DFT results

[DFT-r2SCAN] hexagonal AlTaTi (101̄0) surface [P6₃/mmc], 15.8 Å film: density of states within about 0.2 eV of the Fermi energy = 0.616 states/eV per atom
[DFT-HSE06] monoclinic Lu₂Ge₂O₇ (110) surface [C2/m], 16.1 Å film: calculated smallest direct gap = 5.315 eV
[rVV10] TiCo2Se3 [P21/m], sheet, 1 layer: magnetization M = 0.6 Bohr magnetons per atom
[DFT-r2SCAN] orthorhombic Zn₂MgTe₃ [Cmc2₁], point defect Zn_Mg[0], 24-atom cell: calculated width of the largest electronic gap close to EF = 1.875 eV, calculated energy separation between the highest filled and lowest empty states = 1.875 eV
[DFT-r2SCAN] orthorhombic Rh₄TiLa₂Si₃ [C222], point defect As_Si (4-fold site), 1 in 9: density of states within about 0.4 eV of the Fermi energy = 0.624 states/eV per atom
[DFT-r2SCAN] tetragonal Al₂ZnPtY [I4mm], point defect Va_Y[0], 25-atom cell, from the pure elements: E_f = 4.1 eV
[PET-OMat-S (machine-learned potential)] orthorhombic ordered Hf₀.₅Zr₁.₅Ni₂Au [Amm2]: heat of formation = -0.6 eV atom⁻¹
[r2SCAN+SOC] tetragonal Ag₃Au [I4/mmm], point defect Cu_Au, 1 in 8 (remark: doubtful: it includes the strain energy of another functional's geometry): ΔE_sub = 0.6 eV
[DFT (LDA)] trigonal SnInSb (112̄0) surface [P3m1], 4.3 Å film: density of states within about 0.2 eV of the Fermi energy = 0.300 states/eV per atom
[PET-OMat-S (machine-learned potential)] orthorhombic ordered GaP₀.₄Sb₀.₆ [Imm2]: heat of formation = -0.2 eV atom⁻¹
[DFT-r2SCAN] orthorhombic VNbTi₂O₈ [Immm]: lattice constant a = 5.969 Å, cell parameter along the b axis = 6.541 Å, unit-cell parameter c = 6.582 Å
[DFT (LDA)] tetragonal FeVMg₆O₈ [P4/mmm], point defect Va_Mg[0] (site 1 of 3), 32-atom cell, from the pure elements (remark: doubtful: it includes the strain energy of another functional's geometry): E_f = 2.9 eV
[MS-PBEl] hexagonal WC [P6̄m2], point defect Pb_W, 1 in 18 (remark: doubtful: it includes the strain energy of another functional's geometry): ΔE_sub = 7.8 eV
[DFT-r2SCAN] tetragonal NiRu₂B₂ [P4/mbm], point defect Hᵢ[0], 40-atom cell: density of states within about 0.4 eV of the Fermi energy = 0.609 states/eV per atom
[AK13] rhombohedral AlCr₃Zn₂Se₈ [R3̄m]: maximum local spin moment = 3.249 μ_B
[DFT-PBEsol] Ti4CuGaN2 [P-6m2], (11-20) surface, 7.4 Å film: vacuum work function = 3.2 eV
[DFT (LDA)] Ti4CrAlN2 [P-6m2], (11-20) surface, 4.4 Å film (remark: doubtful: it includes the strain energy of another functional's geometry): surface energy γ = 2.6 J/m²
[DFT-r2SCAN] Nb2SnPb3 [Fdd2]: transverse elastic wave velocity in the polycrystal = 2.007 km s⁻¹, θD^el = 231.7 K
[MACE-MPA-0 (machine-learned potential)] MnAl2O4 spinel [Fd-3m] (remark: not the ground state): K0 = 186 GPa; vs measured: bulk modulus = 200 GPa (single crystal, Brillouin scattering)
[DFT-r2SCAN] orthorhombic MgCa₄Te₄S [Immm]: average volume per atom = 30 Å³/atom
[HISS] trigonal Ag₂SrTe₂ (101̄1) surface [P3̄m1], 14.2 Å film: ionization potential (IP) = 5.0 eV
[r2SCAN+rVV10] tetragonal IrRuLa₂P₂O₂ [P4̄m2], point defect Va_Ir[0], 32-atom cell: density of states within about 0.4 eV of the Fermi energy = 0.160 states/eV per atom
[DFT-r2SCAN] orthorhombic ordered Ta₀.₁₂₅Nb₀.₈₇₅P [Cmm2], point defect Va_Nb[0] (site 1 of 4), 32-atom cell: mean radial shift ⟨Δr⟩ of the defect's first neighbours (negative if inward) = -0.003 Å, maximum host-atom displacement = 0.052 Å
[DFT-r2SCAN] tetragonal PdRb₂Br₄Cl₂ [I4/mmm]: average volume per atom = 31 Å³/atom